DFT results

According to rev-vdW-DF2, a sheet of Bi2Sb2S3Se3 (Pmc21) (2 layers) has a theoretical band gap of 0.93 eV.
At the r²SCAN0 level, Ba₄AuPTeS (Pm, #6) shows a theoretical band gap of 1.74 eV.
At the HSE level, a (0001) slab of rhombohedral Po (t_film = 12.6 Å) shows a theoretical band gap of 0.00 eV. Experiment gives bulk Po (β, simple rhombohedral, R-3m) a band gap of 0 eV (metallic, no gap).
According to HSE, a (1 0 1) slab of Y₂Rh₂Au intermetallic (P4/mbm, #127) (t_film = 10.1 Å) has a theoretical band gap of 0.00 eV.
At the optPBE-vdW level, the (0001) surface of Ti2Pt3Zn2 (R-3m) (13.2 Å film) shows a theoretical band gap of 0.00 eV.
According to HISS+SOC, a slab model of the (001) surface of zirconium sulfide (ZrS₂) (about 13 Å thick, with tellurium in place of the outermost sulfur) (remark: doubtful: the k-points may have missed a band edge, or a crossing of bands) has a theoretical band gap of 0.18 eV.
At the HSE level, a (3 1 1) slab of NbIr₃ intermetallic (Pm3̄m, #221) (t_film = 3.5 Å) shows a theoretical band gap of 0.00 eV.
According to r²SCAN, cesium cobalt oxide (CsCo₃O₆) (C2/m, #12) has a theoretical band gap of 0.00 eV.
According to HSE, a (1 1 0) slab of Fe₄ZnGa intermetallic (C2/m, #12) (t_film = 14.0 Å) has a theoretical band gap of 0.00 eV.
At the MS0 level, a (1 0 0) slab of ScZr₂Ni₂ intermetallic (P4/mbm, #127) (t_film = 3.6 Å) shows a theoretical band gap of 0.00 eV.
At the r²SCAN+rVV10 level, a (1 0 0) slab of TiV₆Mn₂ intermetallic (C2/m, #12) (t_film = 13.2 Å) shows a theoretical band gap of 0.00 eV.
According to GGA-PBEsol, a (1 1 0) slab of Zr₃TiRh₄ intermetallic (P4/mmm, #123) (t_film = 6.6 Å) has a theoretical band gap of 0.00 eV.
According to HSE, a (1 1 0) slab of nickel tin antimonide (NiSnSb) (Pmn2₁, #31) (t_film = 8.7 Å) has a theoretical band gap of 0.00 eV.
At the GGA-PBEsol level, a (101̄0) slab of BaPdAg₂Ga₄ intermetallic (R3̄m, #166) (t_film = 3.8 Å) shows a theoretical band gap of 0.00 eV.
At the HSE06+D3(BJ) level, niobium vanadium sulfide (NbV₂S₆) (P3̄1m, #162) shows a theoretical band gap of 0.00 eV.
According to GGA-PBEsol, Ru₂Cu₃Al₅ intermetallic (C2/m, #12) has a theoretical band gap of 0.00 eV.
At the HISS level, a slab model of the (112̄0) surface of RhCo₃Pt intermetallic (film thickness ~8 Å) shows a theoretical band gap of 0.00 eV.
According to rVV10, a two-dimensional structure of zirconium vanadium tin selenide (ZrV₂SnSe₈) (C2, #5) (number of layers: 1) (remark: doubtful: the cells may differ in a second way, such as a distortion that only some of them made, so their differences needn't come from the stated change) has a theoretical band gap of 0.00 eV.
At the HSE level, a (0 0 1) slab of Nb₄SbSe₈ (F4̄3m, #216) (t_film = 5.3 Å) shows a theoretical band gap of 0.00 eV.
At the HISS level, a (101̄1) slab of Ni₆Ga₈Al intermetallic (R3̄, #148) (t_film = 11.1 Å) shows a theoretical band gap of 0.00 eV.
At the HISS level, a (1 0 0) slab of tantalum boride (TaB₂) (I4₁/amd, #141) (t_film = 9.5 Å) shows a theoretical band gap of 0.00 eV. As measured, bulk TaB2 (phase not stated) has a band gap of 0 eV (metallic, no gap).
According to MS-B86bl, In₂PAs (P6̄m2, #187) has a theoretical band gap of 0.00 eV.
According to HSE, Ti₁₂Zn₃Sn intermetallic (Im3̄m, #229) has a theoretical band gap of 0.00 eV.
According to GGA-PBEsol, a (1 0 0) slab of hafnium tungsten silicide (HfWSi) (Pnma, #62) (t_film = 3.4 Å) has a theoretical band gap of 0.00 eV.
According to vdW-DF2, the (10-10) surface of TiCoAl (P63/mmc) (7.2 Å film) has a theoretical band gap of 0.00 eV.
At the SOGGA11-X level, CsTl2NbTeSe3 (Cm) shows a theoretical band gap of 3.77 eV.
At the r²SCAN+rVV10 level, the (100) surface of CoPdNi (C2/m) (5.3 Å film) shows a theoretical band gap of 0.00 eV.
At the HSE level, a (1 1 0) slab of Ta₂AuAl intermetallic (P4/mmm, #123) (t_film = 4.0 Å) shows a theoretical band gap of 0.00 eV.
At the r²SCAN+D3(BJ)-ATM level, a (0 1 0) slab of gallium oxide (Ga₂O₃) (Pbcn, #60) (t_film = 10.0 Å) shows a theoretical band gap of 1.62 eV. When bulk Ga2O3 (β, C2/m) is measured, the optical gap is 4.55 eV (single crystal, (010) face, UV transmission).
According to HSE, La4YSe5 (I4/mmm) has a theoretical band gap of 0.00 eV.
At the MGGAC level, Ti6TlSnC2 (Fm-3m) shows a theoretical band gap of 0.00 eV.
At the r²SCAN+D4 level, the (100) surface of CdZnSSe (Pmn21) (4.0 Å film) shows a theoretical band gap of 2.95 eV. Experimentally, Cd0.5Zn0.5S0.5Se0.5 (wurtzite, P63mc) has a band gap of 2.43 eV (film, 300 K, optical transmission).